Calculated properties

Within MACE-MPA-0 (machine-learned potential), a two-dimensional crystal of Pb₂SSe (uniaxial ε = +4% along the shortest lattice translation) is found to have a strain energy of 6.355 meV per atom and a uniaxial membrane stress (negative in compression) of 1.078 N/m.
YInSc₅N₇ (space group Cm, monoclinic) ((001) biaxial strain, ε = +2%) was studied in DFT (PBE), where its strain energy equals 10.79 meV per atom and its direction-averaged in-plane stress σip (positive for tension) equals 6.751 GPa.
In experiments on unstrained SnSe (Pnma), the transverse speed of sound is 1250 m/s (ultrasonic pulse echo). In experiments on unstrained SnSe (orthorhombic Pnma), the Debye temperature is 206 K (single crystal, calorimetric, heat capacity). In experiments on unstrained SnSe (α, Pnma), the longitudinal speed of sound is 2717 m/s. SnSe (space group Fm-3m) (on the lattice of PbSe) was studied in PW91, where its longitudinal sound velocity vl (polycrystalline) equals 3.564 km/s, its vt (polycrystal) equals 2.135 km/s and its Debye temperature ΘD from the average sound velocity equals 225.2 K.
Pt₃NiGeSi₃ (space group Pm, monoclinic) was studied in r2SCAN meta-GGA, where its electronic DOS in a window of about ±0.2 eV centered on the Fermi energy equals 0.252 states/eV per atom.
ZnSiO₃ (space group Ibam, orthorhombic) (+0.75% [100] uniaxial strain) was studied in HSE06@PBE, where its calculated energy gap equals 5.44 eV.
Experimentally, SnO2 (P42/mnm) has a volume of 11.92 Å³/atom (diffraction). SnO₂ (space group P3₁21, trigonal) was studied in PW91, where its average volume per atom equals 18.3 Å3/atom.
Cd₄HgS₅ (space group P3m1, trigonal) (-0.8% [0001] uniaxial strain) was studied in DFT (PBEsol), where its reciprocal of the direction-averaged inverse hole effective mass equals 0.257 mₑ, its strain energy equals 0.393 meV per atom and its axial stress under uniaxial loading (tensile positive) equals -0.510 GPa.
Within HSE06@PBE, BAlNAs (space group Pmc2₁, orthorhombic) is found to have a calculated lowest direct bandgap of 1.040 eV.
Within DFT-LDA, half-Heusler ZrCoSb (space group F-43m, cubic) is found to have an electron band mass of 1.65 mₑ.
In the lab, unstrained LaPd5 (P6/mmm) shows a volume of 17.97 Å³/atom (diffraction). Within PET-MAD-S 1.6 (machine-learned potential), LaPd₅ (space group P6/mmm, hexagonal) ((0001) biaxial strain, ε = -1.5%) is found to have an average volume per atom of 18.2 Å3/atom.
Within DFT (PBEsol), BaPbSn₂O₆ (space group Amm2, orthorhombic) is found to have a calculated lowest direct bandgap of 1.230 eV.
Pb₄FeRuTa₂O₁₂ (space group I4/mmm, tetragonal) was studied in r2SCAN meta-GGA, where its electronic DOS in a window of about ±0.4 eV centered on the Fermi energy equals 0.119 states/eV per atom, its spin polarization near the Fermi level equals -96.13 % and its maximum local spin moment equals 3.736 μ_B.
Within DFT (PBEsol), YNi5 (space group P6/mmm) is found to have a net magnetization of 0.23 Bohr magnetons per atom.
In the lab, AgO (P21/c) shows a density of 7.48 g/cm³. AgO (space group P4₂/mmc, tetragonal) was studied in DFT (PBEsol), where its unit-cell parameter a equals 3.227 angstrom, its unit-cell edge length c equals 5.477 angstrom, its density equals 7.214 g/cm^3, its average nearest-neighbor distance equals 2.116 angstrom, its minimum distance from Ag to its nearest neighbors equals 2.116 angstrom and its longest Ag–X distance (X = first-shell neighbor) equals 2.116 angstrom.
Experimentally, MnSe (P63mc) has a volume of 24.70 Å³/atom (diffraction). NiAs-type MnSe was studied in r2SCAN meta-GGA, where its average volume per atom equals 19.7 Å3/atom.
Within rev-vdW-DF2, Re₂SeTe₃ (space group P3m1, trigonal) is found to have a net magnetization of 0.12 Bohr magnetons per atom.
Within DFT-LDA, NiAs-type PtSn (space group P63/mmc) is found to have an electronic DOS in a window of about ±0.2 eV centered on the Fermi energy of 0.403 states/eV per atom and a mean Fermi velocity ⟨vF⟩ of 9.007 10⁵ m/s.
TaWAs₂ (space group Pmm2, orthorhombic) ((100) biaxial strain, ε = -1.2%) was studied in PET-OMat-S (machine-learned potential), where its average volume per atom equals 16.8 Å3/atom.
Within mBJ, In₃AlO₆ (space group R3, rhombohedral) (remark: doubtful) is found to have a reciprocal of the direction-averaged inverse hole effective mass of 3.106 mₑ.
Mg₅In (space group P-62m, hexagonal) (-1.5% [0001] uniaxial strain) was studied in DFT (PBE), where its calculated energy gap equals 0.00 eV.
FePTe₃ (space group C2/m, monoclinic) was studied in vdW-DF-C09, where its E_form equals 0.07 eV atom⁻¹.
Within PET-MAD-S 1.6 (machine-learned potential), TaNbRu₂ (space group P4mm, tetragonal) (under an applied pressure of 8 GPa) is found to have an average volume per atom of 15.3 Å3/atom.
Within GLLB-SC, Ba₂SrZr₂SnO₉ (space group P3m1, trigonal) ((0001) biaxial strain, ε = -2%) is found to have a calculated lowest direct bandgap of 7.167 eV.
MgSb2 (space group Amm2) was studied in DFT-LDA, where its average volume per atom equals 25.5 Å3/atom.
Ag₂MnSn (space group Fm-3m, cubic) was studied in DFT (PBEsol), where its density equals 9.193 g/cm^3, its average nearest-neighbor distance equals 2.837 angstrom, its unit-cell parameter a equals 6.552 angstrom and its average Ag-site bond length (8 nearest neighbors) equals 2.837 angstrom.
Within DFT (PBEsol), Cs₂VPbCl₆ (space group Fm-3m, cubic) (in the Cs₂VPbBr₆ lattice) (remark: without LO-TO splitting) is found to have a highest phonon wavenumber at q = 0 (without LO–TO splitting) of 214 cm⁻¹.
Ge₇SiC₈ (space group P3m1, trigonal) was studied in WC, where its electronic DOS in a window of about ±0.4 eV centered on the Fermi energy equals 0.171 states/eV per atom.
Within EAM (force field), L12 Pd₃Pt (space group Pm-3m, cubic) is found to have a Voigt–Reuss–Hill shear modulus of 60.22 GPa, a modulus of elasticity (Hill average) of 166.7 GPa, an elastic stiffness constant C11 of 289.4 GPa, an elastic stiffness constant C12 of 215.3 GPa, an elastic stiffness constant C44 of 83.38 GPa and a VRH Poisson's ratio of 0.384.
Within PET-OMat-S (machine-learned potential), BiSc2InN4 (space group P4/mmm) (+2% biaxial strain in the (001) plane) is found to have an average volume per atom of 13.8 Å3/atom.
Within DFT (PBE), In₂Al₂Sb₃As (space group R3m, rhombohedral) (in the Ga₂Al₂Sb₃As lattice) is found to have an average nearest-neighbor distance of 2.594 angstrom and an average In-site bond length (4 nearest neighbors) of 2.695 angstrom.
HfVO₄ (space group P2₁/c, monoclinic) was studied in LAK, where its net magnetization equals 0.17 Bohr magnetons per atom.
Co₂NiCu (space group R3m, rhombohedral) was studied in DFT (PBEsol), where its electronic DOS in a window of about ±0.2 eV centered on the Fermi energy equals 0.874 states/eV per atom, its mean Fermi velocity ⟨vF⟩ equals 3.256 10⁵ m/s, its spin polarization near the Fermi level equals -60.07 % and its maximum local spin moment equals 1.600 μ_B.